{"compound": "In3P2As", "space_group": "No. 119", "method": "PBE", "compression modulus [GPa]": 55}
{"compound": "HfNb3O8", "space_group": "No. 47", "method": "MACE-MPA-0 (machine-learned potential)", "compression modulus [GPa]": 218}
{"compound": "CoNbSi2", "space_group": "Pmmm", "method": "PET-OMat-S (machine-learned potential)", "compression modulus [GPa]": 175}
{"compound": "YTaO4", "space_group": "Cmmm", "method": "PBEsol", "compression modulus [GPa]": 186}
{"compound": "FeCo", "space_group": "No. 221", "system": "keeping the BeCo lattice", "method": "MACE-MPA-0 (machine-learned potential)", "compression modulus [GPa]": 400, "expt.": "unstrained FeCo (alloy, Im-3m): bulk modulus 188 GPa (300 K, from dynamic elastic moduli)"}
{"compound": "Ba3SrO4", "space_group": "No. 221", "method": "PBE", "compression modulus [GPa]": 72}
{"compound": "cubic perovskite SrZrO3", "method": "PET-OMat-S (machine-learned potential)", "compression modulus [GPa]": 152, "expt.": "SrZrO3 (Pnma): bulk modulus 157 GPa (powder, quoted from McKnight et al. and Knight and Bull)"}
{"compound": "Sn4S7Se", "space_group": "No. 160", "method": "PET-MAD-S 1.6 (machine-learned potential)", "compression modulus [GPa]": 46}
{"compound": "Zr3CN", "space_group": "R3c", "method": "PET-OMat-S (machine-learned potential)", "compression modulus [GPa]": 176}
{"compound": "GaAl2P2Sb", "space_group": "No. 156", "method": "LDA", "compression modulus [GPa]": 73}
{"compound": "ScC", "space_group": "No. 225", "system": "keeping the NbC lattice", "method": "PBEsol", "compression modulus [GPa]": 261}
{"compound": "Al2SeS", "space_group": "No. 187", "method": "PBE+D3", "compression modulus [GPa]": 35}
{"compound": "simple cubic Sn", "method": "PBE", "compression modulus [GPa]": 45, "expt.": "Sn (I41/amd): bulk modulus 55 GPa (298 K)"}
{"compound": "Cd6HgTe7", "space_group": "No. 160", "method": "PET-OMat-S (machine-learned potential)", "compression modulus [GPa]": 34}
{"compound": "ZrSiO4", "space_group": "No. 65", "method": "PET-MAD-S 1.6 (machine-learned potential)", "compression modulus [GPa]": 251, "expt.": "ZrSiO4 (zircon, I41/amd): bulk modulus 227 GPa (single crystal, 298 K, assumed K' of 6.5; data considered anomalous, high-pressure X-ray diffraction)"}
{"compound": "SnTe", "space_group": "No. 166", "system": "keeping the GeTe lattice", "method": "vdW-DF-cx", "compression modulus [GPa]": 84, "expt.": "unstrained SnTe (Fm-3m): bulk modulus 37.8 GPa (isotropic average of measured elastic constants)"}
{"compound": "open-framework Si (Si24)", "method": "r2SCAN", "compression modulus [GPa]": 85, "expt.": "bulk modulus 91 GPa (powder, synchrotron X-ray diffraction in a diamond anvil cell)"}
{"compound": "RuNiSi2", "space_group": "No. 26", "method": "PBEsol", "compression modulus [GPa]": 210}
{"compound": "InAlO3", "space_group": "No. 221", "method": "r2SCAN", "compression modulus [GPa]": 206}
{"compound": "MgZnSe2", "space_group": "P63mc", "method": "PET-MAD-S 1.6 (machine-learned potential)", "compression modulus [GPa]": 53}
{"compound": "Nb4TaN5", "space_group": "No. 139", "method": "MACE-MPA-0 (machine-learned potential)", "compression modulus [GPa]": 308}
{"compound": "CSi5", "space_group": "No. 156", "method": "r2SCAN", "compression modulus [GPa]": 109}
{"compound": "Bi2Te2ClI", "space_group": "No. 156", "method": "PET-OMAD-S+D3(BJ) (machine-learned potential)", "compression modulus [GPa]": 29}
{"compound": "4H-GeC", "space_group": "No. 186", "system": "input structure: variant 2 in space group P63mc", "method": "GFN1-xTB (tight binding)", "compression modulus [GPa]": 160}
{"compound": "BaSrP4O12", "space_group": "P2/m", "method": "MACE-MPA-0+D3(BJ) (machine-learned potential)", "compression modulus [GPa]": 141}
{"compound": "ZnO", "space_group": "No. 216", "method": "SevenNet-l3i5 (machine-learned potential)", "compression modulus [GPa]": 136, "expt.": "ZnO (wurtzite, P63mc): bulk modulus 144 GPa (Voigt average from measured single-crystal stiffnesses)"}
{"compound": "Li2ZrWO6", "space_group": "R3", "method": "PET-OMat-S (machine-learned potential)", "compression modulus [GPa]": 123}
{"compound": "InGaAsBi", "space_group": "No. 25", "system": "keeping the InGaAsSb lattice", "method": "PET-OMAD-S (machine-learned potential)", "compression modulus [GPa]": 57}
{"compound": "LaMnPb2", "space_group": "No. 139", "method": "PET-OMat-S (machine-learned potential)", "remark": "not the ground state", "compression modulus [GPa]": 47}
{"compound": "Rb2K3Cl5", "space_group": "No. 12", "method": "SevenNet-0+D3(BJ) (machine-learned potential)", "compression modulus [GPa]": 22}
{"compound": "Fe", "space_group": "Fm-3m", "method": "SCAN", "remark": "doubtful", "compression modulus [GPa]": 345, "expt.": "Fe (α (bcc), Im-3m): bulk modulus 167 GPa (300 K)"}
{"compound": "Mn2Fe3", "space_group": "C2/m", "method": "MEAM (force field)", "compression modulus [GPa]": 150, "expt.": "Mn2Fe3 (alloy, Fm-3m): bulk modulus 123 GPa (293 K, ultrasonic pulse-echo overlap)"}